Calculated properties

1. PbBiO2F in P4/nmm, no. 129: optB86b-vdW computed band gap 2.07 eV
2. ZrN in P63/mmc: DFT (r2SCAN) density 7.23 g/cm³, cohesive energy 7.19 eV/atom, states at Fermi level 0.10 per eV per atom; vs experiment: ZrN (cubic, Fm-3m): density = 7.32 g/cm³ (293 K), cohesive energy = 7.51 eV per atom (atomization energy from thermochemical data at 298 K)
3. ThTi2N4 in I-42d, no. 122: DFT (r2SCAN) volume 12.9 Å³ per atom
4. LiSi4C2N3 in C222_1, no. 20: DFT (r2SCAN) density 3.17 g/cm³, energy above competing phases 102 meV/atom, cohesive energy 5.80 eV/atom
5. Ni3Pt5Zn2 in Cmmm: DFT (r2SCAN) formation energy -0.32 eV per atom
6. LuRhGe in Pnma, no. 62: DFT (PBE) formation energy -0.96 eV per atom
7. MnRu2 in Pnma: DFT (r2SCAN) density 10.60 g/cm³, energy above competing phases 67 meV/atom, cohesive energy 5.29 eV/atom, states at Fermi level 0.98 per eV per atom
8. Pd(BF4)F in Cmcm, no. 63: DFT (r2SCAN) formation energy -2.30 eV per atom
9. iron(II) titanate in P-1, no. 2: r2SCAN+U volume 10.6 Å³ per atom; vs experiment: FeTiO3 (R-3): volume = 10.53 Å³/atom (diffraction)
10. CaPdBi in Pnma: DFT (PBE) formation energy -0.75 eV per atom
11. Cu(AsF6)F in Imma, no. 74: DFT (PBE) volume 15.9 Å³ per atom
12. MgCuGe in P4/nmm, no. 129: DFT (PBE) bulk modulus 74 GPa
13. CuNb3S6 in Cmc2_1, no. 36, without spin polarization: r2SCAN+rVV10 density 4.74 g/cm³, cohesive energy 5.46 eV/atom, states at Fermi level 0.51 per eV per atom
14. BaBiO2I in C2/m, no. 12: r2SCAN+rVV10 volume 24.8 Å³ per atom; vs experiment: BaBiO2I (Cmcm): volume = 24.69 Å³/atom (diffraction)
15. TlTaOI4 in C2, no. 5: hybrid DFT (HSE06) computed band gap 1.30 eV
16. WICl2 in Cmcm, no. 63: r2SCAN+U+rVV10 formation energy -0.71 eV per atom
17. K7Cu2F11 in I4/mmm: DFT (r2SCAN) (remark: the magnetic order is undecided) magnetic moment 0.10 μB per atom
18. quicklime in I-43m, no. 217: DFT (r2SCAN) volume 22.3 Å³ per atom; vs experiment: CaO (Fm-3m): volume = 13.92 Å³/atom (298 K, diffraction)
19. ordered LaI2.25Br0.75 in Pm, no. 6: DFT (PBEsol) volume 36.1 Å³ per atom
20. CaBe2F6 in P2, no. 3: DFT (r2SCAN) formation energy -3.70 eV per atom
21. CaMg2As2 in P-3m1: r2SCAN+rVV10 volume 23.1 Å³ per atom; vs experiment: volume = 23.26 Å³/atom (diffraction)
22. Ca5Mn2O4(OH)8 in P-1: r2SCAN+U+rVV10 volume 10.9 Å³ per atom
23. CsMoI4 in R3m: r2SCAN+rVV10 largest atomic moment 2.23 μB, magnetisation 0.00 T, lead of parallel spins over the best other order -110 meV per magnetic atom
24. Li3Be2V2F13 in P312: DFT (r2SCAN) (remark: the magnetic order is undecided) largest atomic moment 1.52 μB, magnetisation 0.19 T, lead of parallel spins over the best other order 0.0 meV per magnetic atom
25. Ag5(PO4)Te in P4/nmm, no. 129: r2SCAN+rVV10 magnetic moment 0.00 μB per atom
26. InHf2NbO8 in P1, no. 1: DFT (r2SCAN) volume 11.5 Å³ per atom
27. indium sulfide bromide in P2_1/m, no. 11: GW (G0W0@r2SCAN) computed band gap 3.29 eV
28. K2Nb2MoO9 in P-1: DFT (r2SCAN) computed band gap 1.97 eV
29. NbB in I41/amd: DFT (r2SCAN) magnetic moment 0.00 μB per atom
30. metaarsenic acid in Cm, no. 8: DFT (r2SCAN) volume 9.7 Å³ per atom
31. BaAg2Si2 in I4/mmm: DFT (r2SCAN) density 6.24 g/cm³, energy above competing phases 42 meV/atom, cohesive energy 3.69 eV/atom, states at Fermi level 0.35 per eV per atom
32. LuAlCO in P6_3mc, no. 186: DFT (r2SCAN) magnetic moment 0.00 μB per atom